crystal  symmetry  system  observed  theory  volume per atom [Å³ per atom]
TaTlCsSI5  No. 44  -  -  hybrid DFT (HSE06)  43
ZrO2  Pca21  -  volume = 11.28 Å³/atom (diffraction)  DFT (r2SCAN)  11
YLuAl2  P4/mmm  -  -  PET-OMat-S (machine-learned potential)  23
VPd2Zn  P4/mmm  -  -  hybrid DFT (HSE06)  14
SnAlSc6C2  No. 225  -  -  TM  18
Ni2YP2  No. 164  -  -  DFT (PBEsol)  15
Ag2Au  No. 12  biaxial ε∥ = -0.75%, (001) plane  -  EAM (force field)  17
Fe2Co4AlGaC2  I4/mmm  -  -  r2SCAN+rVV10  10
Y2LaO4I  No. 123  -  -  r2SCAN+D3(BJ)-ATM  19
TlSiS3  No. 162  biaxial ε∥ = +0.5%, (0001) plane  -  HSE06+D3(BJ)  22
SnNbZr  No. 139  -  -  DFT (LDA)  20
Be2Zn2Se3S  Cm  -  -  PET-MAD-S 1.6+D3(BJ) (machine-learned potential)  19
ordered Hg0.4Cd0.6S0.8Se0.2  No. 160  biaxial ε∥ = +2%, (0001) plane  -  DFT (PBEsol)  26
Ga6Ir2CeLa  No. 38  biaxial ε∥ = +1%, (001) plane  -  DFT (PBEsol)  19
Ag  Fm-3m  +3% biaxial strain in the (111) plane  unstrained Ag (Fm-3m): volume = 16.87 Å³/atom (diffraction)  DFT (PBEsol)  17
ordered PbS0.4Se0.6  No. 139  biaxial ε∥ = +1.5%, (001) plane  -  PET-OMAD-S (machine-learned potential)  28
Ti4ScHf3P4  No. 107  -  -  hybrid DFT (HSE06)  16
MgZn5S3Se3  P3m1  -1.2% biaxial strain in the (0001) plane  -  DFT (PBEsol)  21
In3ZnBa  No. 119  -  -  DFT (LDA)  26
Si3As4  No. 227  -  -  DFT (PBEsol)  20
Mg3NSb  Pm-3m  -  -  DFT (LDA)  16
ScYSe2  No. 166  -  -  DFT (PBEsol)  21
CsLaIn2I6  R3  +1.6% biaxial strain in the (0001) plane  -  DFT (LDA)  46
PbGe2Te3  No. 8  -  -  hybrid DFT (HSE06)  31